Calculated properties

hexagonal cadmium sulphide by GGA-PBEsol → arithmetic mean of the Voigt and Reuss shear moduli 17.19 GPa, Young's modulus E in the Hill approximation 47.23 GPa, elastic stiffness c11 86.84 GPa, elastic stiffness c12 53.75 GPa, elastic stiffness c13 46.10 GPa [measured: shear modulus = 15 GPa (hexagonal, polycrystal, 293 K), Young's modulus = 41 GPa (polycrystal, 298 K), C11 = 90.7 GPa, C12 = 58.1 GPa (wurtzite, 300 K), C13 = 46.3 GPa (wurtzite)]
Sr2HfNbO6 in P4/mmm by MACE-MPA-0 (machine-learned potential) → arithmetic mean of the Voigt and Reuss shear moduli 82.76 GPa, Young's modulus E in the Hill approximation 212.2 GPa
VSiC2 in R3m by PET-MAD-S 1.6 (machine-learned potential) → arithmetic mean of the Voigt and Reuss shear moduli 102.2 GPa, Young's modulus E in the Hill approximation 265.6 GPa, elastic stiffness c11 384.3 GPa, elastic stiffness c12 112.8 GPa, elastic stiffness c13 155.4 GPa, elastic stiffness c33 366.3 GPa
ZrSnSe<sub>4</sub> in I-4 by SevenNet-0 (machine-learned potential) → arithmetic mean of the Voigt and Reuss shear moduli 2.76 GPa, Young's modulus E in the Hill approximation 7.23 GPa, elastic stiffness c11 8.66 GPa, elastic stiffness c12 2.33 GPa, elastic stiffness c13 7.52 GPa, elastic stiffness c33 17.82 GPa
ordered BiOBr<sub>0.5</sub>I<sub>0.5</sub> in P4mm by MACE-MPA-0+D3(BJ) (machine-learned potential) → arithmetic mean of the Voigt and Reuss shear moduli 22.93 GPa, Young's modulus E in the Hill approximation 54.43 GPa, elastic stiffness c11 114.9 GPa, elastic stiffness c12 51.14 GPa, elastic stiffness c13 13.97 GPa, elastic stiffness c33 13.35 GPa
bcc strontium by PET-OMAD-S (machine-learned potential) → arithmetic mean of the Voigt and Reuss shear moduli 8.05 GPa, Young's modulus E in the Hill approximation 19.62 GPa, elastic stiffness c11 15.67 GPa, elastic stiffness c12 9.59 GPa, elastic stiffness c44 15.09 GPa, Poisson's ratio (Voigt–Reuss–Hill average) 0.218 [measured: Sr (fcc, Fm-3m): Young's modulus = 15.7 GPa (300 K, annealed), Poisson's ratio = 0.28 (polycrystal); Sr (α (A1), Fm-3m): shear modulus = 6.03 GPa (298 K)]
ordered Sc<sub>0.875</sub>In<sub>0.125</sub>N in Cmmm by PET-MAD-S 1.6 (machine-learned potential) → arithmetic mean of the Voigt and Reuss shear moduli 151.4 GPa, Young's modulus E in the Hill approximation 360.5 GPa, Poisson's ratio (Voigt–Reuss–Hill average) 0.190, polycrystalline longitudinal sound velocity 8.975 km/s, transverse elastic wave velocity in the polycrystal 5.551 km/s, θ<sub>D</sub> from elastic constants 809.0 K
InAlPSb in P3m1 by PBE+D3(BJ) → arithmetic mean of the Voigt and Reuss shear moduli 29.28 GPa, Young's modulus E in the Hill approximation 75.13 GPa, elastic stiffness c11 101.0 GPa, elastic stiffness c12 40.75 GPa, elastic stiffness c13 28.32 GPa, elastic stiffness c33 122.8 GPa
rocksalt barium monoxide by rSCAN → arithmetic mean of the Voigt and Reuss shear moduli 37.55 GPa, Young's modulus E in the Hill approximation 96.84 GPa, elastic stiffness c11 133.3 GPa, elastic stiffness c12 48.45 GPa, elastic stiffness c44 34.60 GPa [measured: shear modulus = 36.7 GPa (rock salt, 280 K, adiabatic, Hill average of single-crystal constants, ultrasonic pulse), C11 = 125.7 GPa (single crystal, 293 K, ultrasonic), C12 = 50 GPa (experimental value quoted from Madelung's handbook), C44 = 33.68 GPa (rock salt, 298 K)]
MgAl<sub>2</sub>As<sub>2</sub> in R-3m by PET-MAD-S 1.6 (machine-learned potential) → arithmetic mean of the Voigt and Reuss shear moduli 34.27 GPa, Young's modulus E in the Hill approximation 87.62 GPa, elastic stiffness c11 120.5 GPa, elastic stiffness c12 39.56 GPa, elastic stiffness c13 39.30 GPa, elastic stiffness c33 115.6 GPa
In4GaSb3As2 in Imm2 by PET-MAD-S 1.6 (machine-learned potential) → arithmetic mean of the Voigt and Reuss shear moduli 24.67 GPa, Young's modulus E in the Hill approximation 63.22 GPa
LiBiO3 in R-3c, on the lattice of LiNbO3 by SevenNet-0 (machine-learned potential) → arithmetic mean of the Voigt and Reuss shear moduli 53.84 GPa, Young's modulus E in the Hill approximation 145.5 GPa, elastic stiffness c11 254.2 GPa, elastic stiffness c12 143.5 GPa, elastic stiffness c13 127.0 GPa, elastic stiffness c33 187.7 GPa
ordered ZnS<sub>0.5</sub>Se<sub>0.5</sub> in P-4m2 by RPBE → arithmetic mean of the Voigt and Reuss shear moduli 24.23 GPa, Young's modulus E in the Hill approximation 63.89 GPa, elastic stiffness c11 101.4 GPa, elastic stiffness c12 29.54 GPa, elastic stiffness c13 48.08 GPa
nickel (Ni) in Fm-3m by EAM (force field) → arithmetic mean of the Voigt and Reuss shear moduli 85.49 GPa, Young's modulus E in the Hill approximation 221.3 GPa, elastic stiffness c11 244.4 GPa, elastic stiffness c12 147.2 GPa, elastic stiffness c44 124.7 GPa, Poisson's ratio (Voigt–Reuss–Hill average) 0.295 [measured: shear modulus = 75 GPa (fcc), Young's modulus = 210 GPa (approximate), C11 = 247 GPa (fcc, 300 K), C12 = 154.9 GPa (single crystal, 300 K), C44 = 125 GPa (fcc), Poisson's ratio = 0.31 (polycrystal, 295 K)]
SiFe2Al in Fm-3m by PET-OMat-S (machine-learned potential) → arithmetic mean of the Voigt and Reuss shear moduli 113.3 GPa, Young's modulus E in the Hill approximation 287.3 GPa, elastic stiffness c11 366.2 GPa, elastic stiffness c12 106.3 GPa, elastic stiffness c13 144.4 GPa, elastic stiffness c33 329.7 GPa
BaPd<sub>2</sub>PAs in P4mm by SevenNet-l3i5 (machine-learned potential) → arithmetic mean of the Voigt and Reuss shear moduli 22.71 GPa, Young's modulus E in the Hill approximation 60.46 GPa, elastic stiffness c11 122.3 GPa, elastic stiffness c12 12.36 GPa, elastic stiffness c13 45.42 GPa, elastic stiffness c33 86.20 GPa
ordered PbS<sub>0.5</sub>Te<sub>0.5</sub> in R-3m by GGA-PBEsol → arithmetic mean of the Voigt and Reuss shear moduli 29.09 GPa, Young's modulus E in the Hill approximation 73.51 GPa, elastic stiffness c11 89.29 GPa, elastic stiffness c12 27.37 GPa, elastic stiffness c13 40.21 GPa
GdTiO<sub>3</sub> in Pm-3m by MACE-MPA-0 (machine-learned potential) → arithmetic mean of the Voigt and Reuss shear moduli 71.64 GPa, Young's modulus E in the Hill approximation 193.0 GPa, elastic stiffness c11 355.7 GPa, elastic stiffness c12 137.2 GPa, elastic stiffness c44 53.67 GPa, Poisson's ratio (Voigt–Reuss–Hill average) 0.347
ScMoC<sub>2</sub> in P6<sub>3</sub>/mmc by PET-OMat-S (machine-learned potential) → arithmetic mean of the Voigt and Reuss shear moduli 141.1 GPa, Young's modulus E in the Hill approximation 348.7 GPa, elastic stiffness c11 433.5 GPa, elastic stiffness c12 87.30 GPa, elastic stiffness c13 147.6 GPa, elastic stiffness c33 348.0 GPa
wurtzite zinc(II) oxide in P6<sub>3</sub>mc by LDA → arithmetic mean of the Voigt and Reuss shear moduli 43.55 GPa, Young's modulus E in the Hill approximation 119.9 GPa, elastic stiffness c11 223.2 GPa, elastic stiffness c12 139.1 GPa, elastic stiffness c13 123.5 GPa [measured: shear modulus = 45 GPa (hexagonal, polycrystal, 293 K), Young's modulus = 123 GPa, C11 = 209.7 GPa (single crystal), C12 = 118 GPa (wurtzite, single crystal), C13 = 106.1 GPa (hexagonal)]
Hf<sub>5</sub>CAs<sub>4</sub> in R-3m by MACE-MPA-0 (machine-learned potential) → arithmetic mean of the Voigt and Reuss shear moduli 73.57 GPa, Young's modulus E in the Hill approximation 188.9 GPa, elastic stiffness c11 248.8 GPa, elastic stiffness c12 76.40 GPa, elastic stiffness c13 116.4 GPa, elastic stiffness c33 195.7 GPa
w-boron nitride in P6<sub>3</sub>mc by GGA-PBE → arithmetic mean of the Voigt and Reuss shear moduli 383.1 GPa, Young's modulus E in the Hill approximation 856.5 GPa, elastic stiffness c11 926.7 GPa, elastic stiffness c12 129.3 GPa, elastic stiffness c13 58.45 GPa [measured: BN (hexagonal, P63/mmc): Young's modulus = 85.22 GPa (ceramic, 297 K, hot-pressed, 97% BN, parallel to molding pressure); BN (zincblende, F-43m): shear modulus = 410 GPa (ceramic, resonance ultrasound spectroscopy with micromechanics correction)]
dhcp Mg in P63/mmc, started as P63/mmc by PET-OMat-S (machine-learned potential) → arithmetic mean of the Voigt and Reuss shear moduli 16.64 GPa, Young's modulus E in the Hill approximation 41.98 GPa, elastic stiffness c11 53.69 GPa, elastic stiffness c12 20.02 GPa, elastic stiffness c13 15.09 GPa, elastic stiffness c33 56.64 GPa [measured: Mg (hcp, P63/mmc): Young's modulus = 44.8 GPa; Mg (hexagonal, P63/mmc): shear modulus = 17.7 GPa]
IrCo2Al in P4/mmm by PET-OMat-S (machine-learned potential) → arithmetic mean of the Voigt and Reuss shear moduli 101.7 GPa, Young's modulus E in the Hill approximation 259.2 GPa, elastic stiffness c11 312.0 GPa, elastic stiffness c12 74.61 GPa, elastic stiffness c13 178.1 GPa, elastic stiffness c33 249.4 GPa
BaFe2PbO6 in P4/mmm by PET-OMat-S (machine-learned potential) → arithmetic mean of the Voigt and Reuss shear moduli 69.16 GPa, Young's modulus E in the Hill approximation 174.7 GPa, elastic stiffness c11 184.6 GPa, elastic stiffness c12 92.44 GPa, elastic stiffness c13 88.83 GPa, elastic stiffness c33 194.4 GPa
cubic calcium titanium oxide in Pm-3m by MACE-MPA-0 (machine-learned potential) → arithmetic mean of the Voigt and Reuss shear moduli 101.2 GPa, Young's modulus E in the Hill approximation 255.7 GPa, elastic stiffness c11 332.5 GPa, elastic stiffness c12 104.1 GPa, elastic stiffness c44 93.30 GPa, Poisson's ratio (Voigt–Reuss–Hill average) 0.264 [measured: CaTiO3 (perovskite, Pnma): shear modulus = 104 GPa, Poisson's ratio = 0.25]
ordered Mg<sub>0.25</sub>Hg<sub>0.75</sub>Se in Pm by MACE-MPA-0 (machine-learned potential) → arithmetic mean of the Voigt and Reuss shear moduli 13.24 GPa, Young's modulus E in the Hill approximation 35.76 GPa
Ru<sub>2</sub>Co<sub>3</sub>Ni<sub>5</sub> in P-6m2 by SevenNet-0 (machine-learned potential) → arithmetic mean of the Voigt and Reuss shear moduli 53.33 GPa, Young's modulus E in the Hill approximation 148.2 GPa, elastic stiffness c11 307.6 GPa, elastic stiffness c12 217.3 GPa, elastic stiffness c13 157.4 GPa, elastic stiffness c33 337.5 GPa
Sc<sub>2</sub>AlN<sub>3</sub> in R3 by PET-OMat-S+D3(BJ) (machine-learned potential) → arithmetic mean of the Voigt and Reuss shear moduli 61.90 GPa, Young's modulus E in the Hill approximation 163.4 GPa, elastic stiffness c11 250.1 GPa, elastic stiffness c12 174.0 GPa, elastic stiffness c13 121.1 GPa, elastic stiffness c33 143.0 GPa
zincblende Si<sub>0.5</sub>Sn<sub>0.5</sub> by MACE-MPA-0 (machine-learned potential) → arithmetic mean of the Voigt and Reuss shear moduli 26.16 GPa, Young's modulus E in the Hill approximation 69.75 GPa, elastic stiffness c11 96.03 GPa, elastic stiffness c12 56.61 GPa, elastic stiffness c44 31.61 GPa, Poisson's ratio (Voigt–Reuss–Hill average) 0.333
ZrCo<sub>4</sub>Al<sub>8</sub> in I4/mmm by SevenNet-0 (machine-learned potential) → arithmetic mean of the Voigt and Reuss shear moduli 47.42 GPa, Young's modulus E in the Hill approximation 127.0 GPa, elastic stiffness c11 238.7 GPa, elastic stiffness c12 104.8 GPa, elastic stiffness c13 81.35 GPa, elastic stiffness c33 186.6 GPa
GaBP2 in P-4m2 by GGA-PBEsol → arithmetic mean of the Voigt and Reuss shear moduli 83.70 GPa, Young's modulus E in the Hill approximation 202.8 GPa, elastic stiffness c11 233.2 GPa, elastic stiffness c12 35.30 GPa, elastic stiffness c13 72.72 GPa